PET-OMAD-S (machine-learned potential) predicts that RuPt in P4/mmm ([001], [100] shear strain component = +2.25%) has an energy difference ΔE with respect to the unstrained lattice of 4.433 meV per atom and a stress in shear of 4.450 GPa. HSE06 predicts that Cd2HgSe3 in Imm2 has a theoretical VBM–CBM gap of 0.92 eV. MS2 gives Ti2Nb2CN in P3m1 a DOS near EF (about ±0.2 eV) of 0.675 states/eV per atom. PBEsol predicts that TiRh4ZnCdAl in P4mm ([001] axis strained by +3%, remaining dimensions unchanged) has a DOS near EF (about ±0.4 eV) of 0.316 states/eV per atom, an energy difference ΔE with respect to the unstrained lattice of 9.754 meV per atom and a longitudinal stress in uniaxial tension (+) or compression (−) of 7.420 GPa. LDA gives Nb3Te2 in I4/mmm (-0.75% uniaxial deformation along [110]) a DOS near EF (about ±0.2 eV) of 0.484 states/eV per atom. GW (G₀W₀@r²SCAN) predicts that In3GaPAs3 in Cm has a theoretical VBM–CBM gap of 0.63 eV. PBEsol predicts that Nd2CoO4 in I4/mmm has a formation energy from the elements of -2.66 eV per atom. sX-LDA gives Ca2AgBiTe4 in P2/m a theoretical VBM–CBM gap of 0.88 eV. r²SCAN0 gives FeC4O4 in Ibam ([100] axis strained by +2%, remaining dimensions unchanged) a theoretical VBM–CBM gap of 4.20 eV. Experiment gives unstrained CoPt3 (L1_2 ordered, Pm-3m) an ordered moment of 1.64 μB (for Co, bulk, chemically ordered, polarized neutron scattering). mTASK gives L12-ordered CoPt3 (under biaxial strain of +2% in the (110) plane, other dimensions fixed) a DOS near EF (about ±0.2 eV) of 0.722 states/eV per atom, a mean magnitude of the group velocity on the Fermi surface of 4.502 10⁵ m/s, a spin polarization near EF of -10.10 % and a maximum site-projected spin moment of 2.442 μ_B. PBEsol gives WNi2 in C2/m (remark: without LO-TO splitting) a highest Γ-point phonon frequency of 254 cm-1. PBEsol predicts that AgCd2AlTe4 in I-42m has a bulk modulus B0 of 45 GPa. r2SCAN gives Ge5SSe2Te2 in R-3m (at 4 GPa) a relative change in volume ΔV/V0 of -5.799 %. HSE06 gives CaMn2P2 in I4/mmm (antiferromagnetic order between adjacent (110) planes) a theoretical VBM–CBM gap of 0.00 eV. SCAN+rVV10 gives PdSn in P6/mmm (constrained to the AgSn lattice) (remark: doubtful) a DOS near EF (about ±0.2 eV) of 0.683 states/eV per atom. HSE06 predicts that γ-CsPbI3 (under biaxial strain of +1.5% in the (001) plane) has a theoretical minimum direct energy gap of 3.290 eV. PET-OMat-S (machine-learned potential) predicts that ScNiO3 in Pnma has a bulk modulus B0 of 166 GPa. r2SCAN gives HfCo4Ge6 in I-42m (+0.5% uniaxial deformation along [110]) a mean atomic volume of 14.6 Å³ per atom. PBEsol predicts that Mo2VTe4 in P-1 has a mass density of 8.355 g cm⁻³, an avg. NN distance rNN of 2.677 Å, a unit cell dimension a of 6.900 Å, a lattice constant b of 7.345 Å, a lattice parameter c of 7.492 Å and an average Mo-site bond length (6 nearest neighbors) of 2.757 Å. PBEsol gives Cu3IrGa8 in Pm-3m a formation energy from the elements of -0.17 eV per atom. Experiment gives C4H3Cl2NS (P21/c) a = 4.243, b = 17.151, c = 9.164 Å (single crystal, 293 K, single-crystal X-ray diffraction, on the paper's own axes). r²SCAN+D3(BJ) predicts that C4H3Cl2NS in P21/c has a unit cell dimension a of 4.133 Å, a lattice constant b of 16.92 Å, a lattice parameter c of 9.006 Å, a mass density of 1.778 g cm⁻³, an avg. NN distance rNN of 1.331 Å and a lattice angle β of the conventional cell of 94.79 deg. vdW-DF3-opt2 gives Rh7Ag in Fm-3m (-2.4% biaxial strain in the (001) plane) a mean atomic volume of 13.9 Å³ per atom. LDA gives In5GaP5As in Pmm2 (remark: doubtful: it includes the strain energy of another functional's geometry) a formation energy from the elements of -0.23 eV per atom. MACE-MPA-0 (machine-learned potential) gives Co3Pt3Cu in Cm a formation energy from the elements of -0.04 eV per atom. PET-MAD-S 1.6+D3(BJ) (machine-learned potential) gives Ga7P2As3Sb2 in R3m a polycrystalline shear modulus in the Voigt-Reuss-Hill approximation of 39.49 GPa, a VRH Young's modulus of 98.36 GPa, an elastic modulus C11 of 121.9 GPa, an elastic modulus C12 of 37.82 GPa, an elastic modulus C13 of 30.67 GPa and an elastic modulus C33 of 138.1 GPa. optB86b-vdW predicts that NbCo3 in R-3m has a DOS near EF (about ±0.4 eV) of 1.104 states/eV per atom. HSE06 gives NaH6PO6 in P212121 (pressurized to 7.5 GPa) a theoretical minimum direct energy gap of 7.984 eV. rev-vdW-DF2 gives FeSiO3 in Pmma (remark: doubtful: it relaxed to a cell whose proportions differ from the given one's by over 8%) a net spin moment of 0.80 Bohr magnetons per atom. AM05 gives Y2ZrP3 in P-3m1 a DOS near EF (about ±0.2 eV) of 0.287 states/eV per atom. PBEsol gives TiCo3Pt5 in Imm2 a DOS near EF (about ±0.2 eV) of 1.136 states/eV per atom, a spin polarization near EF of -46.91 % and a maximum site-projected spin moment of 1.579 μ_B. In experiments on SrSnO3 (Pnma) at ambient pressure, the band gap is 4.16 eV. HSE06 predicts that SrSnO3 in Imma (pressurized to 7.5 GPa) has a theoretical VBM–CBM gap of 4.02 eV. HSE06 gives Sc4TaCd5 in P4/mmm a bulk modulus B0 of 78 GPa.